compound  symmetry  system  theory  result  expt.
Si5CGe4  I-4m2  at 6 GPa  PBEsol  lowest optical phonon at the zone centre (negative if imaginary) 61.06 cm⁻¹  -
YPt<sub>2</sub>Si<sub>2</sub>  I4/mmm, no. 139  -  r2SCAN  calculated band gap 0.00 eV  YPt2Si2 (P4/nmm): band gap = 0 eV (a metal, no gap)
WMo2Ta  P4/mmm  -  PBEsol  elastic Debye temperature 387.2 K  -
Ti<sub>3</sub>Pt<sub>4</sub>  I4/mmm, no. 139  +0.8% strain applied along the [100] axis  PBEsol  density of states within about 0.2 eV of the Fermi level 0.798 states/eV per atom; energy relative to the unstrained cell 0.161 meV/atom; uniaxial stress, positive in tension 0.436 GPa  -
Nb<sub>3</sub>VFe<sub>4</sub>Sb<sub>4</sub>  P-43m, no. 215  -  PBEsol  volume 16.7 Å³ per atom  -
InGaZnO4  R3m  +2% biaxial strain in the (0001) plane  PET-OMat-S (machine-learned potential)  volume 12.4 Å³ per atom  -
Ti<sub>6</sub>Nb<sub>4</sub>CoPd  I4/mmm, no. 139  +0.5% biaxial strain parallel to (110)  MACE-MPA-0 (machine-learned potential)  energy relative to the unstrained cell 0.169 meV/atom; mean in-plane stress, positive in tension 0.321 GPa  -
TiAgZn  P-6m2, no. 187  -  LDA  volume 14.9 Å³ per atom  -